Calculated properties

formula & space group & system & method & remark & result & observed \\
\hline
SrMgZn2Ga2 & P-3m1 & - & PET-OMAD-S (machine-learned potential) & - & elastic modulus C$_{44}$ 22.87 GPa; Hill-averaged Poisson ratio 0.255; longitudinal sound velocity v$_{l}$ (polycrystalline) 4.074 km s⁻¹; shear sound speed (polycrystalline) 2.336 km s⁻¹; Debye temperature derived from elastic moduli 283.6 K & - \\
HOF & P212121 & at 4 GPa & HSE06+D3 & - & calculated lowest direct bandgap 6.443 eV & - \\
wurtzite ZnO & P63mc & - & PET-OMat-S (machine-learned potential) & - & mean atomic volume 12 Å3/atom & volume = 11.80 Å³/atom (diffraction) \\
CaZrGeO$_{5}$ & C2/c, no. 15 & - & HSE06+BSE & - & n at 589 nm including e–h interaction 2.007 & - \\
InGa$_{4}$BSb$_{6}$ & P3m1, no. 156 & - & PET-MAD-S 1.6+D3(BJ) (machine-learned potential) & - & enthalpy of formation 0.0 eV atom⁻¹ & - \\
Zr$_{2}$Se & P$\bar{3}$m1, no. 164 & - & r2SCAN & - & softest optical mode frequency at q = 0 (negative if unstable) 133.3 cm^-1 & - \\
Zr$_{2}$WSi$_{2}$ & P4/mbm, no. 127 & - & PBEsol & without LO-TO splitting & highest Γ-point phonon frequency 450 cm^-1 & - \\
MnAgGa & P6$_{3}$/mmc, no. 194 & in the MnCuGa lattice & PBEsol & - & DOS within ~0.2 eV of E$_{F}$ 0.555 states/eV per atom; spin polarisation near the Fermi level -29.95 %; largest local magnetic moment (spin contribution) 2.775 μB & - \\
WRuCoCu & Pmmm, no. 47 & - & r2SCAN+rVV10 & doubtful: it includes the strain energy of another functional's geometry & enthalpy of formation 0.2 eV atom⁻¹ & - \\
MgZnSSe & R3m, no. 160 & 1.5 GPa & r2SCAN & - & volumetric strain -2.298 % & - \\
Ge3Si7 & I-4m2 & - & GFN1-xTB (tight binding) & - & mean atomic volume 23 Å3/atom & - \\
Hf$_{2}$PdN & R$\bar{3}$m, no. 166 & - & PET-OMat-S (machine-learned potential) & - & enthalpy of formation -1.2 eV atom⁻¹ & - \\